Q: What does PBEsol give for Hf₂VN₃ [P3̄m1] (with the lattice vectors of Hf₂ZrN₃)?
A: The density of electronic states g(E) within roughly 0.2 eV on either side of the Fermi level is 0.530 states/eV per atom, the direction-averaged Drude plasma frequency is 5.454 eV, the unscreened plasma energy in the basal plane is 5.565 eV, the ħω_p,c is 5.224 eV, the direction-averaged resistivity scaling figure of merit (ρ_0λ) is 8.837 10⁻¹⁶ Ω m² and the (ρλ)_ab is 7.957 10⁻¹⁶ Ω m².

Task: estimate the rev-vdW-DF2 result for D022-TiGa3 [I4/mmm].
Answer: density of electronic states g(E) within roughly 0.2 eV on either side of the Fermi level 0.368 states/eV per atom and mean carrier speed at the Fermi energy 5.456 10⁵ m/s

Q: What does r2SCAN+SOC give for ZrTe [P6̄m2] (+2.4% strain along the [0001] axis, no transverse cell relaxation) (remark: doubtful)?
A: The density of electronic states g(E) within roughly 0.2 eV on either side of the Fermi level is 0.139 states/eV per atom.

Task: estimate the PBE result for bct Sn [I4/mmm].
Answer: density of electronic states g(E) within roughly 0.2 eV on either side of the Fermi level 0.549 states/eV per atom and mean carrier speed at the Fermi energy 14.85 10⁵ m/s

Q: What does r²SCAN give for gamma-TiAl [P4/mmm] (+1.5% biaxial strain in the (001) plane)?
A: The density of electronic states g(E) within roughly 0.2 eV on either side of the Fermi level is 0.808 states/eV per atom, the mean carrier speed at the Fermi energy is 4.056 10⁵ m/s, the direction-averaged Drude plasma frequency is 4.951 eV, the unscreened plasma energy in the basal plane is 5.143 eV, the ħω_p,c is 4.543 eV and the direction-averaged resistivity scaling figure of merit (ρ_0λ) is 9.125 10⁻¹⁶ Ω m².

Task: estimate the PBE result for rock-salt HfN (under uniaxial strain of +0.8% in the [110] direction).
Answer: density of electronic states g(E) within roughly 0.2 eV on either side of the Fermi level 0.311 states/eV per atom, mean carrier speed at the Fermi energy 10.65 10⁵ m/s, direction-averaged Drude plasma frequency 9.108 eV, direction-averaged resistivity scaling figure of merit (ρ_0λ) 6.583 10⁻¹⁶ Ω m², energy relative to the unstrained structure 0.819 meV/atom and applied uniaxial stress (σ > 0 for tension) 2.814 GPa
In the lab, HfN (Fm-3m) shows a plasma energy of 8.09 eV (film, 295 K, Drude-Lorentz fit to published optical spectra).

Task: estimate the LDA result for Ni₃O [P6₃22].
Answer: density of electronic states g(E) within roughly 0.2 eV on either side of the Fermi level 1.483 states/eV per atom, spin polarisation of the electronic states near the Fermi level 2.66 % and largest local magnetic moment (spin contribution) 0.104 Bohr magnetons

Task: estimate the PBEsol result for AuAg₂Sn [P6̄m2] (remark: doubtful).
Answer: density of electronic states g(E) within roughly 0.2 eV on either side of the Fermi level 0.302 states/eV per atom and mean carrier speed at the Fermi energy 10.12 10⁵ m/s

Q: What does LDA give for HfNb2N3 [I4/mmm] (on the lattice of HfZr2N3) (remark: doubtful)?
A: The density of electronic states g(E) within roughly 0.2 eV on either side of the Fermi level is 0.426 states/eV per atom.

Task: estimate the vdW-DF2 result for alpha-Ti.
Answer: density of electronic states g(E) within roughly 0.2 eV on either side of the Fermi level 1.155 states/eV per atom and mean carrier speed at the Fermi energy 2.433 10⁵ m/s

Task: estimate the PBEsol result for rock-salt ZrN [Fm3̄m].
Answer: density of electronic states g(E) within roughly 0.2 eV on either side of the Fermi level 0.321 states/eV per atom, mean carrier speed at the Fermi energy 10.48 10⁵ m/s, G_VRH 159.3 GPa, Young's modulus (Voigt–Reuss–Hill average) 399.4 GPa, elastic stiffness constant C11 577.8 GPa and elastic stiffness constant C12 115.7 GPa
In experiments on it, the shear modulus is 160 GPa, the Young's modulus is 510 GPa (fcc), the C11 is 471 GPa (rock salt) and the C12 is 88 GPa (rock salt).

Task: estimate the PBEsol result for AuCuAl₂ [P3m1] (remark: doubtful).
Answer: density of electronic states g(E) within roughly 0.2 eV on either side of the Fermi level 0.272 states/eV per atom